First-principles data

ordered In0.5Ga0.5S in P-3m1, no. 164, 2D form, 3 layers | HSE06@PBE | calculated band gap: 2.20 eV
HfTi2Nb3CN5 in Cm, no. 8 | MACE-MPA-0 (machine-learned potential) | shear modulus (Hill average): 119.4 GPa | Young's modulus (Hill average): 310.8 GPa | highest zone-centre vibration of the computed cell: 592.9 cm⁻¹
Co6Pd in C2/m, no. 12, (1 0 0) face, 7.8 Å film | PBEsol | work function: 4.50 eV
Ta4Zn5 in I4/mmm, no. 139, neutral V_{Zn} center (14-fold site), 27-atom cell | PBE | mean outward shift of the defect site's first shell of neighbours: -0.035 Å | largest shift of a host atom: 0.181 Å
beta-silicon nitride in P63/m, no. 176, (0001) face, 4.4 Å film | PBE0@PBE | ionization potential: 7.13 eV
KBiS2 in R-3m | r2SCAN | lattice constant a: 4.128 Å | lattice constant c: 22.19 Å [measured: a = 4.13, c = 22.095 Å (293 K, synchrotron powder diffraction)]
ordered LiCl0.75Br0.25 in R-3m, no. 166 | PBE | formation energy: -1.78 eV/atom
ordered HgSe0.75S0.25 in P-43m, no. 215 | LDA | formation energy: -0.20 eV/atom